Calculations on a neutral Al antisite on the Sc site in ordered Sc<sub>0.25</sub>Al<sub>0.75</sub>N in No. 221 (32-atom supercell) with DFT-PBEsol yield a calculated largest energy gap near the Fermi level of 2.360 eV and a calculated HOMO-LUMO energy gap ΔE<sub>HL</sub> of 2.360 eV.
With HSE06@PBE, we obtain for aluminium orthophosphate in No. 82 a calculated largest energy gap near the Fermi level of 7.559 eV and a calculated HOMO-LUMO energy gap ΔE<sub>HL</sub> of 7.559 eV. Experimentally, AlPO4 (phase not stated) has an optical gap of 8.1 eV.
With rSCAN, we obtain for Ge2Si in F222 (under -1% of biaxial strain in the (110) plane ({100} on the underlying cubic axes)) a calculated largest energy gap near the Fermi level of 0.600 eV and a calculated HOMO-LUMO energy gap ΔE<sub>HL</sub> of 0.600 eV.
With DFT-PBEsol, we obtain for a neutral Hf-site vacancy in HfSiC<sub>2</sub> in No. 160 (28-atom supercell) a calculated largest energy gap near the Fermi level of 0.332 eV and a calculated HOMO-LUMO energy gap ΔE<sub>HL</sub> of 0.000 eV.
With GFN1-xTB (tight binding), we obtain for Sb at the Se position in MoSSe in No. 164 (1-in-8 replacement) a calculated largest energy gap near the Fermi level of 0.747 eV and a calculated HOMO-LUMO energy gap ΔE<sub>HL</sub> of 0.000 eV. As measured, MoSSe (P3m1) has a band gap of 1.96 eV (film, 1 layer, 13 K, scanning tunnelling spectroscopy).
With HSE06@PBE, we obtain for ordered In0.5Ga0.5AlO3 in Cm, monoclinic a calculated largest energy gap near the Fermi level of 4.519 eV and a calculated HOMO-LUMO energy gap ΔE<sub>HL</sub> of 4.519 eV.
With DFT-HSE06, we obtain for P substituting for S (next to 4 Zn) in CdZn3S2Se2 in P3m1 (1 in 8) a calculated largest energy gap near the Fermi level of 1.911 eV and a calculated HOMO-LUMO energy gap ΔE<sub>HL</sub> of 0.000 eV.
Calculations on Ge substituting for Al in PbAl2O4 in Ama2 (1 in 12) with r2SCAN+rVV10 yield a calculated largest energy gap near the Fermi level of 4.141 eV and a calculated HOMO-LUMO energy gap ΔE<sub>HL</sub> of 0.000 eV.
Calculations on a neutral Hg vacancy in CdHgZnSe3 in Imm2 (30-atom cell) with r2SCAN+rVV10 (remark: doubtful: the moment doesn't fit the electron count, so bands are partly filled on this k-mesh) yield a calculated largest energy gap near the Fermi level of 0.751 eV and a calculated HOMO-LUMO energy gap ΔE<sub>HL</sub> of 0.000 eV.
With HSE03, we obtain for the neutral O self-interstitial in Hf<sub>2</sub>SnGeO<sub>8</sub> in No. 71 (36-atom supercell) a calculated largest energy gap near the Fermi level of 3.902 eV and a calculated HOMO-LUMO energy gap ΔE<sub>HL</sub> of 3.902 eV.
Calculations on neutral H in an interstitial position in ordered LiCl<sub>0.5</sub>Br<sub>0.5</sub> in No. 123 (32-atom supercell) with DFT-PBEsol yield a calculated largest energy gap near the Fermi level of 2.000 eV and a calculated HOMO-LUMO energy gap ΔE<sub>HL</sub> of 1.770 eV.
Calculations on indium(II) telluride in No. 194 with PBEsol+D3 yield a calculated largest energy gap near the Fermi level of 0.320 eV and a calculated HOMO-LUMO energy gap ΔE<sub>HL</sub> of 0.320 eV. Experiment gives InTe (P63/mmc) a band gap of 1.8 eV (film, 2 layers, scanning tunnelling spectroscopy).
Calculations on neutral Cu in an interstitial position in La<sub>2</sub>Y<sub>2</sub>Lu<sub>2</sub>O<sub>9</sub> in No. 156 (45-atom supercell) with DFT-r2SCAN (remark: doubtful) yield a calculated largest energy gap near the Fermi level of 1.481 eV.
Calculations on a neutral Zn-site vacancy (site 2 of 4) in ordered Mg<sub>0.125</sub>Zn<sub>0.875</sub>O in No. 38 (32-atom supercell) with DFT-r2SCAN yield a calculated largest energy gap near the Fermi level of 1.368 eV and a calculated HOMO-LUMO energy gap ΔE<sub>HL</sub> of 0.000 eV.
With HSEsol, we obtain for ordered WSe<sub>1.75</sub>Te<sub>0.25</sub> in No. 156 a calculated largest energy gap near the Fermi level of 1.157 eV and a calculated HOMO-LUMO energy gap ΔE<sub>HL</sub> of 1.157 eV.
With DFT-HSE06, we obtain for ordered CdS<sub>0.8</sub>Se<sub>0.2</sub> in No. 8 a calculated largest energy gap near the Fermi level of 1.694 eV and a calculated HOMO-LUMO energy gap ΔE<sub>HL</sub> of 1.694 eV.
Calculations on a neutral Zn vacancy (site 4 of 4) in MgZn4O5 in R3m (30-atom cell) with DFT-PBE (remark: doubtful: the moment doesn't fit the electron count, so bands are partly filled on this k-mesh) yield a calculated largest energy gap near the Fermi level of 0.952 eV and a calculated HOMO-LUMO energy gap ΔE<sub>HL</sub> of 0.000 eV. As measured, Zn0.8Mg0.2O (alloy, wurtzite, P63mc) has an optical gap of 3.75 eV (film, 300 K, nominal composition, Mg fraction 0.1725 by EDX, Tauc plot of absorption).
With HSE06@PBE, we obtain for Li2SiO3 in Cmc21 a calculated largest energy gap near the Fermi level of 7.161 eV and a calculated HOMO-LUMO energy gap ΔE<sub>HL</sub> of 7.161 eV.
Calculations on the neutral N self-interstitial in ordered Al<sub>0.75</sub>In<sub>0.25</sub>N in No. 215 (32-atom supercell) with DFT-PBE yield a calculated largest energy gap near the Fermi level of 0.829 eV and a calculated HOMO-LUMO energy gap ΔE<sub>HL</sub> of 0.700 eV.
Calculations on Cl substituting for O (site 2 of 2) in Mg2SiO4 in P-3m1 (1 in 24) with PBE+D3(BJ) yield a calculated largest energy gap near the Fermi level of 3.304 eV and a calculated HOMO-LUMO energy gap ΔE<sub>HL</sub> of 0.000 eV. Measurements on undoped Mg2SiO4 (forsterite, Pnma) find a band gap of 8.4 eV (single crystal).
Calculations on As substituting for S in Ag2S in Cmcm (under -1% of biaxial strain in the (001) plane, 12.5% As) with DFT-PBEsol yield a calculated largest energy gap near the Fermi level of 0.556 eV and a calculated HOMO-LUMO energy gap ΔE<sub>HL</sub> of 0.000 eV. Measurements on undoped Ag2S (α) find a band gap of 1.0 eV (approximate).
Calculations on Cd3SSe2 in Cm with DFT (LDA) yield a calculated largest energy gap near the Fermi level of 0.473 eV and a calculated HOMO-LUMO energy gap ΔE<sub>HL</sub> of 0.473 eV.
Calculations on Al at the B position in a sheet of boron nitride (1-in-16 replacement) with DFT-HSE06 yield a calculated largest energy gap near the Fermi level of 4.928 eV and a calculated HOMO-LUMO energy gap ΔE<sub>HL</sub> of 4.928 eV.
Calculations on wurtzite InN in P63mc with DFT (LDA) yield a calculated largest energy gap near the Fermi level of 0.205 eV and a calculated HOMO-LUMO energy gap ΔE<sub>HL</sub> of 0.000 eV. In the lab, it shows a band gap of 0.7 eV (approximate).